Computed values

crystal & space group & measured & functional & result \\
\hline
Heusler-type Mn3Si & - & ordered moment 2 μB (Heusler type, for Mn, Mn I site, approximate) & optB88-vdW & Mn spin moment 2.16 Bohr magnetons \\
Heusler Mn2VGa & Fm-3m & ordered moment -1.28 μB (for Mn, 295 K, neutron diffraction at room temperature), ordered moment 0.7 μB (for V, with roughly 8% anti-site disorder, at 6 K, by neutron diffraction) & SCAN & Mn spin moment 3.31 Bohr magnetons; V spin moment 1.95 Bohr magnetons \\
thortveitite-type Mn2P2O7 & C2/m, No. 12 & - & r2SCAN+U & Mn spin moment 4.26 Bohr magnetons \\
manganese tungsten oxide MnWO4 & P2/c, No. 13 & ordered moment 4.5 μB (wolframite, monoclinic P2/c, for Mn, 9 K, neutron diffraction) & r2SCAN+rVV10 & Mn spin moment 4.05 Bohr magnetons \\